Q: What does r2SCAN+rVV10 give for LaBr<sub>3</sub>(ClO<sub>2</sub>)<sub>2</sub> in P2/m, no. 10 (remark: without LO-TO splitting)?
A: The highest phonon wavenumber at q = 0 (without LO–TO splitting) is 834 1/cm.

Task: estimate the r2SCAN+rVV10 result for Li2PdI6 in C2/m, no. 12 (remark: without LO-TO splitting).
Answer: highest phonon wavenumber at q = 0 (without LO–TO splitting) 312 1/cm

Q: What does DFT-HSE06 give for Li3Lu(BO3)2 in P-3 (remark: without LO-TO splitting)?
A: The highest phonon wavenumber at q = 0 (without LO–TO splitting) is 1261 1/cm.

Task: estimate the DFT-r2SCAN result for RbB5C in P4mm (remark: without LO-TO splitting).
Answer: highest phonon wavenumber at q = 0 (without LO–TO splitting) 1192 1/cm

Q: What does r2SCAN+rVV10 give for magnesium chlorite (Mg(ClO<sub>2</sub>)<sub>2</sub>) in C2/c, no. 15 (remark: without LO-TO splitting)?
A: The highest phonon wavenumber at q = 0 (without LO–TO splitting) is 948 1/cm.

Task: estimate the DFT-r2SCAN result for cesium lithium scandium fluoride (Cs<sub>2</sub>LiScF<sub>6</sub>) in Fm-3m, no. 225 (remark: without LO-TO splitting).
Answer: highest phonon wavenumber at q = 0 (without LO–TO splitting) 459 1/cm

Q: What does DFT-r2SCAN give for Sr<sub>2</sub>ZnTeO<sub>6</sub> in C2/m, no. 12 (remark: without LO-TO splitting)?
A: The highest phonon wavenumber at q = 0 (without LO–TO splitting) is 737 1/cm.

Q: What does DFT-r2SCAN give for barium titanate (BaTiO<sub>3</sub>) in C222<sub>1</sub>, no. 20 (remark: without LO-TO splitting)?
A: The highest phonon wavenumber at q = 0 (without LO–TO splitting) is 782 1/cm.
In experiments on BaTiO3 (P4mm), the highest zone-centre phonon is 515 cm⁻¹ (single crystal, Raman).

Task: estimate the DFT-r2SCAN result for KNa2B3O6 in P21/c (remark: without LO-TO splitting).
Answer: highest phonon wavenumber at q = 0 (without LO–TO splitting) 1565 1/cm

Q: What does DFT-r2SCAN give for silver bismuth oxide (AgBiO<sub>2</sub>) in R-3m, no. 166 (remark: without LO-TO splitting)?
A: The highest phonon wavenumber at q = 0 (without LO–TO splitting) is 550 1/cm.

Task: estimate the DFT-r2SCAN result for lutetium zinc fluoride (LuZnF<sub>5</sub>) in Cm, no. 8 (remark: without LO-TO splitting).
Answer: highest phonon wavenumber at q = 0 (without LO–TO splitting) 553 1/cm

Task: estimate the DFT-r2SCAN result for potassium iridium sulfide (KIrS<sub>2</sub>) in R-3m, no. 166 (remark: without LO-TO splitting).
Answer: highest phonon wavenumber at q = 0 (without LO–TO splitting) 347 1/cm

Q: What does DFT-r2SCAN give for YInP<sub>2</sub>Se<sub>6</sub> in P2<sub>1</sub>, no. 4 (remark: without LO-TO splitting)?
A: The highest phonon wavenumber at q = 0 (without LO–TO splitting) is 498 1/cm.

Q: What does r2SCAN+D4 give for AuOCl in P21/c (remark: without LO-TO splitting)?
A: The highest phonon wavenumber at q = 0 (without LO–TO splitting) is 660 1/cm.

Task: estimate the DFT-r2SCAN result for CsAgCl2 in Cmcm (remark: without LO-TO splitting).
Answer: highest phonon wavenumber at q = 0 (without LO–TO splitting) 210 1/cm

Q: What does DFT-HSE06 give for Ba<sub>2</sub>B<sub>3</sub>S<sub>6</sub>F in P-6c2, no. 188 (remark: without LO-TO splitting)?
A: The highest phonon wavenumber at q = 0 (without LO–TO splitting) is 956 1/cm.